Calculations on thallium selenide iodide (Tl6SeI4) (P4/mnc, #128) with optB86b-vdW yield an energy of formation of -0.57 eV/atom. When Tl6SeI4 (P4/mnc) is measured, the formation enthalpy is -0.5745 eV/atom (298 K, EMF).
With r2SCAN0, we obtain for garnet-type Co3Al2Si3O12 an energy of formation of -2.81 eV/atom.
Calculations on B1 gadolinium(III) nitride with r2SCANh yield an energy of formation of -1.76 eV/atom. Experimentally, it has a formation enthalpy of -331 kJ/mol (rock salt).
Calculations on Heusler Co2TiAl (Fm-3m) with optB88-vdW yield an energy of formation of -0.64 eV/atom. In the lab, it shows a formation enthalpy of -220 kJ/mol (powder, 298 K, high-temperature direct synthesis calorimetry).